Calculated properties

Calculations on Na4SeS (space group Pmmn) (2 + 2 superlattice) with r2SCAN+D3(BJ) (remark: doubtful: it includes the strain energy of another functional's geometry) yield a formation energy from the elements of -1.31 eV/atom. Calculations on BiCdCs (space group P4/nmm) with r²SCAN yield a formation energy from the elements of -0.45 eV/atom. With LDA, we obtain for Ga3Co2Nb3 (space group P-62m) (remark: doubtful) a formation energy from the elements of -0.32 eV/atom. With r²SCAN, we obtain for Ru5NiPd2 (space group I4/mmm) a formation energy from the elements of 0.23 eV/atom. Calculations on L12 PtCu3 with PET-MAD-S 1.6 (machine-learned potential) yield a formation energy from the elements of -0.16 eV/atom. Measurements on it find a formation enthalpy of -43.2 kJ/mol. Calculations on AgPtMg2 (space group Fm-3m) with PET-MAD-S 1.6 (machine-learned potential) yield a formation energy from the elements of -0.60 eV/atom. With GGA-PBEsol, we obtain for CaY2InC (space group P4/mmm) a formation energy from the elements of -0.38 eV/atom. With r2SCAN+D3(BJ)+SOC, we obtain for RhRuHf2 (space group Fm-3m) a formation energy from the elements of -0.86 eV/atom. Calculations on Cu3Pt2Ba (space group P6/mmm) with HSE06 yield a formation energy from the elements of -0.34 eV/atom. Calculations on CuInPbTe3Se (space group P1) with r2SCAN+SOC (remark: doubtful: it includes the strain energy of another functional's geometry) yield a formation energy from the elements of -0.26 eV/atom. With r²SCAN, we obtain for Mg2Cd3SeTe4 (space group I-4m2) a formation energy from the elements of -0.83 eV/atom. Calculations on Sn2Ge3Si3 (space group Amm2) with LDA yield a formation energy from the elements of 0.09 eV/atom.